Calculations on rhombohedral CaCdPH (No. 166) with SevenNet-l3i5 (machine-learned potential) (remark: without LO-TO splitting) yield a highest-frequency Γ mode without LO–TO splitting of 1175 cm^-1. With r²SCAN, we obtain for tetragonal ZnPb2HgS4 (No. 111) (at the lattice parameters of ZnCd2HgS4) (remark: without LO-TO splitting) a highest-frequency Γ mode without LO–TO splitting of 369 cm^-1. With r²SCAN, we obtain for cubic Sc2IrCu (No. 225) (biaxially strained by +2.4% in the (110) plane) (remark: without LO-TO splitting) a highest-frequency Γ mode without LO–TO splitting of 270 cm^-1. With SevenNet-0 (machine-learned potential), we obtain for orthorhombic Sn2Ge4SiC (No. 42) (ε_[001] = +2.4%, uniaxial) (remark: doubtful: it relaxed to a cell whose proportions differ from the given one's by over 8%; without LO-TO splitting) a highest-frequency Γ mode without LO–TO splitting of 529 cm^-1. Calculations on CaMg3Se4 (Cm) (at 1 GPa) with r²SCAN (remark: without LO-TO splitting) yield a highest-frequency Γ mode without LO–TO splitting of 318 cm^-1. When SiS2 (bulk chain structure of edge-sharing tetrahedra, Ibam) at ambient pressure is measured, the highest zone-centre phonon is 630 cm⁻¹ (Raman). With HSE06+D3, we obtain for HP1-SiS2 (under an applied pressure of 4 GPa) (remark: without LO-TO splitting) a highest-frequency Γ mode without LO–TO splitting of 626 cm^-1. With MACE-MPA-0 (machine-learned potential), we obtain for rhombohedral Cs2SrS2O8 (No. 166) (remark: without LO-TO splitting) a highest-frequency Γ mode without LO–TO splitting of 1086 cm^-1. With PET-OMat-S (machine-learned potential), we obtain for cubic BaFeO3 (Pm-3m) (+1.2% biaxial strain in the (111) plane) (remark: without LO-TO splitting) a highest-frequency Γ mode without LO–TO splitting of 415 cm^-1. With r²SCAN, we obtain for rhombohedral AuAlS2 (No. 166) (remark: without LO-TO splitting) a highest-frequency Γ mode without LO–TO splitting of 470 cm^-1. With r²SCAN, we obtain for rhombohedral B6O (No. 166) (under an applied pressure of 2 GPa) (remark: without LO-TO splitting) a highest-frequency Γ mode without LO–TO splitting of 1170 cm^-1. Calculations on orthorhombic V3WSi2 (No. 42) with HSE06 (remark: without LO-TO splitting) yield a highest-frequency Γ mode without LO–TO splitting of 509 cm^-1. With PBEsol, we obtain for rhombohedral CdHgTe2 (No. 160) (remark: without LO-TO splitting) a highest-frequency Γ mode without LO–TO splitting of 149 cm^-1. With SevenNet-0 (machine-learned potential), we obtain for rhombohedral ThNF (No. 166) (remark: without LO-TO splitting) a highest-frequency Γ mode without LO–TO splitting of 531 cm^-1. With rVV10, we obtain for HfZrS2Te2 (P3m1) (remark: without LO-TO splitting) a highest-frequency Γ mode without LO–TO splitting of 280 cm^-1. With PBEsol, we obtain for PbCd3Se4 (Cm) (remark: without LO-TO splitting) a highest-frequency Γ mode without LO–TO splitting of 195 cm^-1. Measurements on unstrained GeO2 (rutile, P42/mnm) find a highest zone-centre phonon of 870 cm⁻¹ (single crystal, B2g, Raman). With r²SCAN, we obtain for rutile GeO2 (P42/mnm) (-2.25% biaxial strain in the (110) plane) (remark: without LO-TO splitting) a highest-frequency Γ mode without LO–TO splitting of 911 cm^-1. With r²SCAN, we obtain for monoclinic Cu2HgSiSeTe3 (No. 8) (uniaxially strained by -3.6% along [100], zero transverse strain) (remark: without LO-TO splitting) a highest-frequency Γ mode without LO–TO splitting of 387 cm^-1. Calculations on AgTlSe2 (R-3m) with MACE-MPA-0 (machine-learned potential) (remark: without LO-TO splitting) yield a highest-frequency Γ mode without LO–TO splitting of 112 cm^-1. With PBEsol, we obtain for tetragonal NbZrTa2Si2 (No. 107) (remark: without LO-TO splitting) a highest-frequency Γ mode without LO–TO splitting of 398 cm^-1. Calculations on rhombohedral NiCuAl2 (No. 160) with r²SCAN (remark: without LO-TO splitting) yield a highest-frequency Γ mode without LO–TO splitting of 366 cm^-1. Calculations on VRuCoSi3 (R3m) (+1% biaxial strain in the (0001) plane) with SevenNet-0 (machine-learned potential) (remark: without LO-TO splitting) yield a highest-frequency Γ mode without LO–TO splitting of 312 cm^-1. Calculations on Y2ScZn (P4mm) with PET-OMat-S (machine-learned potential) (remark: without LO-TO splitting) yield a highest-frequency Γ mode without LO–TO splitting of 172 cm^-1. Calculations on SrMgAg2In2 (P-3m1) with PET-MAD-S 1.6 (machine-learned potential) (remark: without LO-TO splitting) yield a highest-frequency Γ mode without LO–TO splitting of 175 cm^-1. Calculations on tetragonal ZrPt2Zn (No. 123) with PBEsol (remark: without LO-TO splitting) yield a highest-frequency Γ mode without LO–TO splitting of 213 cm^-1.